Calculated properties

compound  symmetry  system  method  remark  net magnetic moment [μB/atom]  lab value
Co2NiAg3  P3m1  +2% biaxial strain in the (0001) plane  PBEsol  -  0.69  -
orthorhombic CrSiO3  Pmma, #51  spins parallel  optB86b-vdW+U  -  0.80  -
MnCoB2  Pmc21  -  HSE06  doubtful: it relaxed to a cell whose proportions differ from the given one's by over 8%  1.23  Co0.5Mn0.5B (alloy, Pnma): saturation moment per atom = 0.4245 μB (VSM)
trirutile CoTa2O6  -  -  PBE0  -  0.33  -
tetragonal TiHg  P4/nmm, #129  -  AM05  -  0.12  -
rhombohedral TlUF6  R-3, #148  -  HSEsol  -  0.12  -
monoclinic MgVI4  C2/m, #12  spins parallel  rev-vdW-DF2  -  0.50  -
rhombohedral V3Si2C2N3  R3m, #160  -  N12  -  0.06  -
NbCoSe2  P-4m2  +2.4% biaxial strain in the (001) plane  vdW-DF-cx  -  0.10  -
tetragonal UPdBi2  P4/nmm, #129  -  HSE06  -  0.00  -
WRuNi2Ge2  P4mm  -  r2SCAN  -  0.26  -
Cu2NiSnO4  P2/m  spins up-down-up-down  r2SCAN  -  0.00  -
orthorhombic CoAgCu6  Pmm2, #25  -  PBEsol  -  0.00  -
monoclinic FePt5  C2/m, #12  +1% biaxial strain in the (100) plane  PBEsol  -  0.75  -
trigonal Ba3CoV2O9  P-3m1, #164  -  v2-sregTM  -  0.20  -
hexagonal Fe3Sn  P6_3/mmc, #194  -  PBEsol  -  1.64  net moment = 1.7 μB/atom (at 2 K, by SQUID magnetometry, on a single crystal)
tetragonal MnFe2Sn  P4/mmm, #123  -  PBEsol  doubtful  0.28  MnFe2Sn (P63/mmc): saturation moment per atom = 1.468 μB (polycrystal, 10 K)
tetragonal MnInAl2  I4/mmm, #139  -  r2SCAN-L  -  0.50  -
C8H5NiS5  P21  -  HISS  -  0.05  -
orthorhombic Cu2Co3PtAl2  Pmmm, #47  -  HISS  -  0.66  -
orthorhombic Sr4TiCoO8  Cmmm, #65  at 4 GPa  PBEsol  -  0.07  -
TaMnIrNi  Pmmm  -  PBEsol  -  0.45  -
trigonal VPtSe2Te2  P-3m1, #164  -  LDA (VWN)  -  0.17  -
tetragonal Fe2ZnAl  I4/mmm, #139  spins alternating (110) planes  LDA  -  0.22  -
hexagonal DyCu3B2  P6/mmm, #191  -  PBEsol+U  -  0.90  -
cubic Sc3FeN  Pm-3m, #221  -  LDA+SOC  -  0.18  -
Co2Ru4Ni6Cu3  C2/m  -2.25% uniaxial strain along [010], other dimensions held  HSE12  doubtful: the cell isn't fully relaxed  0.86  -
tetragonal ZnMoF6  P4/mmm, #123  P4/mmm order with 33% unlike pairs  r2SCAN  -  0.27  -
tetragonal NbCo3Si2  P4/mmm, #123  on the lattice of NbCo3Al2  r2SCAN  -  0.25  -
cubic WCoCu4  F-43m, #216  -  PBEsol  -  0.12  -
ErZnSn  P63/mmc  -  HSE06  -  1.01  -
cubic MnRu  Pm-3m, #221  on the lattice of MnFe  PBEsol  -  1.35  -